DFT results

Calculations on FeIr₃Ni₃Ge (space group P4mm) with MACE-MPA-0 (machine-learned potential) (remark: not the ground state) yield a volume of 13.0 Å³ per atom.

Calculations on SiTi (space group Fm3̄m) (-1% biaxial strain in the (001) plane) with PBEsol (remark: without LO-TO splitting) yield a highest zone-center phonon of 426 cm⁻¹.

Calculations on ZrReS₃Te (space group P3m1) (+2.4% biaxial strain in the (0001) plane) with PBE+D3(BJ) yield a lattice constant a of 3.474 Å, a lattice constant c of 12.32 Å, a density of 6.462 g/cm³, a mean distance to the nearest neighbour of 2.540 Å, a shortest distance from Te to its first shell of neighbours of 2.915 Å and a longest distance from Te to its first shell of neighbours of 2.915 Å.

With PET-OMat-S (machine-learned potential), we obtain for Fe₆GaSn (space group P6̄m2) an elastic constant C44 of 51.03 GPa.

Calculations on Pt2PdNiSi4 (space group Pm) with PET-OMat-S (machine-learned potential) yield a lowest optical phonon at the zone centre (negative if imaginary) of 60.77 cm⁻¹.

Calculations on TiSe (space group P6₃/mmc) (+2.4% biaxial strain in the (0001) plane) with vdW-DF-C09 (remark: without LO-TO splitting) yield a highest zone-center phonon of 264 cm⁻¹.

Calculations on VReS₂Te₂ (space group P6̄m2) (on the lattice of MoReS2Te2) with r²SCAN+rVV10 yield a magnetic moment of 0.19 μB per atom.

With PBE, we obtain for 4H-SiC (-1.6% biaxial strain in the (0001) plane) an electron effective mass of 0.35 electron masses. Experiment gives unstrained SiC (4H, P63mc) an electron mass of 0.36 m_e (conductivity).

With PBE, we obtain for W₄BSe (space group I4̄m2) (on the lattice of W4BS) a calculated band gap of 0.00 eV.

With WC, we obtain for a two-dimensional (2D) nanosheet of ZrPtS₂Se₂ (+4.5% uniaxial strain along a shortest lattice vector, other dimensions held) a hole mass (harmonic mean over directions) of 0.643 m_e.

With PBEsol, we obtain for Cr2SSe (space group P3m1) (remark: doubtful) a formation energy of -0.12 eV per atom.

Calculations on In₃PBi₂ (space group P3m1) with PBEsol yield a formation energy of 0.04 eV per atom.

Calculations on Sr₂SnZrO₆ (space group P4/mmm) (at 3 GPa) with PBEsol yield a lattice constant a of 5.735 Å, a lattice constant c of 4.083 Å, a density of 5.950 g/cm³, a mean distance to the nearest neighbour of 2.194 Å, a shortest distance from O to its first shell of neighbours of 2.016 Å and a longest distance from O to its first shell of neighbours of 2.042 Å.

Calculations on D022 TiAl3 (space group I4/mmm) with LDA (remark: without LO-TO splitting) yield a highest zone-center phonon of 358 cm⁻¹.

Calculations on Na3Mn2PdO6 (space group C2/m) with PBE+U yield a calculated gap between filled and empty bands at the mesh's k-points, which can be wider than the band gap (0 if under 0.1 eV) of 0.00 eV.

Calculations on Ta₅NbN₆ (space group Cm) (-2% uniaxial strain along [010]) with PET-OMat-S (machine-learned potential) yield an energy relative to the unstrained cell of 8.439 meV/atom and a uniaxial stress, positive in tension of -11.65 GPa.

Calculations on LaFeO₂S (space group P4/mmm) with SevenNet-l3i5 (machine-learned potential) yield an elastic constant C44 of 21.48 GPa, a Poisson's ratio (Hill average) of 0.312, a longitudinal speed of sound in a polycrystal of 5.338 km/s, a transverse speed of sound in a polycrystal of 2.792 km/s and an elastic Debye temperature of 379.1 K.

Calculations on Ga₂PAs (space group P3m1) with HSE06@PBE yield a calculated smallest direct gap of 1.712 eV. Measurements on GaP0.5As0.5 (alloy, F-43m) find a smallest direct gap of 2.04 eV (polycrystal, 1e+17 carriers per cm³, 300 K, electroreflectance).

Calculations on In3AlO6 (space group R3) (-2.4% biaxial strain in the (10-10) plane) with PBE yield a calculated smallest direct gap of 1.777 eV.

Calculations on Cd₂SSe (space group P3m1) with revPBE yield a calculated smallest direct gap of 0.939 eV.

With HSE06@PBE, we obtain for GaBN₂ (space group R3m) a calculated smallest direct gap of 4.785 eV.

With PBEsol, we obtain for Au₃Bi (space group Pmmn) a density of states within about 0.2 eV of the Fermi level of 0.402 states/eV per atom.

With PBE, we obtain for hexagonal diamond Sn (-3% biaxial strain in the (11-20) plane) a volume of 35.4 Å³ per atom. Experiment gives unstrained Sn (I41/amd) a volume of 27.05 Å³/atom (diffraction).

With LAK, we obtain for In₂Sb₂S₃Te₃ (space group Cm) a calculated smallest direct gap of 0.962 eV.